* Pd, (001) plane strained biaxially by -1%: GFN1-xTB (tight binding) volume per atom 15.8 Å^3/atom [experiment: unstrained Pd (Fm-3m): volume = 14.71 Å³/atom (diffraction)]
* full-Heusler TiCo2Sn, at 1.5 gigapascals: LAK (remark: doubtful: the average over energy may be far from the value at the Fermi level itself, and can even change the other way) spin polarization around the Fermi energy 98.06 %
* SiGe (Pmma), -2% biaxial strain in the (010) plane: GGA-PBEsol (remark: doubtful: the gap is so narrow that the bands may be crossed or inverted) calculated band-gap energy 0.07 eV [experiment: Si0.5Ge0.5 (alloy, amorphous): optical gap = 1.45 eV (film, hydrogenated a-Si,Ge:H, about 50 at.% Ge, glow discharge, Tauc plot)]
* tetragonal ordered In0.5Al0.5Sb (P-4m2, No. 115): GGA-PBE volume per atom 33.5 Å^3/atom
* ordered W0.5Mo0.5Te2, nanosheet: GGA-PBEsol ΔH_f -0.18 eV per atom
* HfW2N3 (P2/m): GGA-PBEsol density of states N(E) averaged over approximately E_F ± 0.4 eV 0.512 states/eV per atom
* ZrNbO4 (R-3m): MACE-MPA-0 (machine-learned potential) Hill shear modulus 83.30 GPa, Young's modulus (Voigt–Reuss–Hill average) 225.8 GPa, C11 367.4 GPa, C12 175.0 GPa, C13 232.4 GPa, C33 322.5 GPa
* cubic CsPbBr3 (Pm-3m), +3% uniaxial strain along [110], other dimensions held: GGA-PBEsol average nearest-neighbor distance 3.192 angstrom, d_min(Br–first shell) 2.931 angstrom, longest Br bond length in the first coordination shell 2.976 angstrom
* orthorhombic CaZrMn2Co2 (Imm2, No. 44), (001) plane strained biaxially by +2%: GGA-PBEsol density of states N(E) averaged over approximately E_F ± 0.2 eV 1.003 states/eV per atom, spin polarization around the Fermi energy -10.74 %, maximum site-projected spin moment 2.190 μB, ΔE vs. the undeformed cell 4.724 meV atom⁻¹, direction-averaged in-plane stress σ_ip (positive for tension) 2.671 GPa
* GaN, ε = +1% along [11-20], all other strain components zero: GGA-PBE directionally averaged hole effective mass (harmonic mean) 0.372 m_0, ΔE vs. the undeformed cell 1.109 meV atom⁻¹, uniaxial stress (+ tensile, − compressive) 3.159 GPa [experiment: unstrained GaN (P63mc): hole mass = 0.6 m_e (300 K)]
* cinnabar-type HgTe, (0001) plane strained biaxially by +0.75%: PBE+D3 frequency of the lowest Γ-point optical mode (negative values denote imaginary frequencies) 37.47 cm-1
* GaSe, nanosheet, in-plane uniaxial ε = +1.5%, ⊥ shortest lattice translation: GGA-PBE (remark: without LO-TO splitting) highest phonon wavenumber at q = 0 (without LO–TO splitting) 291 cm-1
* tetragonal ZrNbCN (P4/mmm, No. 123): GGA-PBE density of states N(E) averaged over approximately E_F ± 0.2 eV 0.369 states/eV per atom, average Fermi velocity 7.804 10⁵ m/s
* orthorhombic BN (Fmm2, No. 42): r2SCAN+rVV10 volume per atom 8.9 Å^3/atom [experiment: BN (F-43m): volume = 5.91 Å³/atom (diffraction)]
* tetragonal WSi2: GGA-PBE ΔH_f -0.33 eV per atom [experiment: formation enthalpy = -92 kJ/mol (MoSi2-type, C11b, 298 K)]
* orthorhombic Mg3Hf2O7 (Cmc21, No. 36), (001) plane strained biaxially by +4.5%: r²SCAN ΔE vs. the undeformed cell 36.50 meV atom⁻¹, direction-averaged in-plane stress σ_ip (positive for tension) 9.876 GPa
* orthorhombic Co2TiRuSi8 (Pmm2, No. 25): r²SCAN volume per atom 14.0 Å^3/atom
* tetragonal ordered TlCl0.8I0.2 (P4/mmm, No. 123): TPSS (remark: doubtful: it includes the strain energy of another functional's geometry) ΔH_f -0.86 eV per atom
* tetragonal ordered Ga0.5Al0.5P (P-4m2, No. 115): WC volume per atom 20.5 Å^3/atom
* monoclinic ordered ZrTa0.5Nb0.5Si2 (P2/m, No. 10): r²SCAN d_min(Si–first shell) 2.581 angstrom, longest Si bond length in the first coordination shell 2.683 angstrom
* GeWTe3, nanosheet, lattice parameters set to GeCrTe3 values: r²SCAN IP 4.53 eV
* beta-Si3N4 (P63/m, No. 176): DFT-LDA volume per atom 10.3 Å^3/atom [experiment: volume = 10.39 Å³/atom (200 K, diffraction)]
* tetragonal CaAl2 (I4/mmm, No. 139): DFT-LDA ΔH_f -0.17 eV per atom [experiment: CaAl2 (Fd-3m): formation enthalpy = -100 kJ/mol]
* orthorhombic TiMo2Si6 (C222, No. 21): SCAN density of states N(E) averaged over approximately E_F ± 0.2 eV 0.365 states/eV per atom
* tetragonal InVO4 (I41/a, No. 88): r²SCAN (remark: doubtful) directionally averaged hole effective mass (harmonic mean) 1.905 m_0
* trigonal ordered MoSe1.5Te0.5 (P3m1, No. 156), (0001) plane strained biaxially by +1%: DFT-LDA (remark: doubtful) ⟨ε_∞⟩ 15.81, n_avg (long-wavelength limit, mean over directions) 3.976
* TaW4GeSi9 (I4mm), +0.5% biaxial strain in the (001) plane: GGA-PBE density of states N(E) averaged over approximately E_F ± 0.4 eV 0.199 states/eV per atom, ΔE vs. the undeformed cell 0.994 meV atom⁻¹, direction-averaged in-plane stress σ_ip (positive for tension) 2.258 GPa
* KNbO3 (Pm-3m), -2.4% uniaxial strain along [111], other dimensions held: rev-vdW-DF2 ΔE vs. the undeformed cell 7.412 meV atom⁻¹, uniaxial stress (+ tensile, − compressive) -7.734 GPa
* rhombohedral ordered Cd0.25Zn0.75O (R3m, No. 160), (0001) plane strained biaxially by -0.75%: GGA-PBEsol ΔE vs. the undeformed cell 0.994 meV atom⁻¹, direction-averaged in-plane stress σ_ip (positive for tension) -1.483 GPa
* hexagonal ZnTe (P6422, No. 181): GGA-PBEsol density 6.371 g/cm3, average nearest-neighbor distance 2.664 angstrom, length of lattice vector a 4.266 angstrom, cell parameter along the c axis 9.575 angstrom, d_min(Zn–any atom) 2.664 angstrom [experiment: ZnTe (zincblende, F-43m): density = 5.7 g/cm³]
* monoclinic ordered InAl0.5Ga0.5MgO4 (Pm, No. 6), ε = +3% along [001], all other strain components zero: DFT-LDA electron effective mass m* 0.24 m_0
* LaSc2Ga3N6 (P3m1): PET-MAD-S 1.6 (machine-learned potential) (remark: without LO-TO splitting) highest phonon wavenumber at q = 0 (without LO–TO splitting) 660 cm-1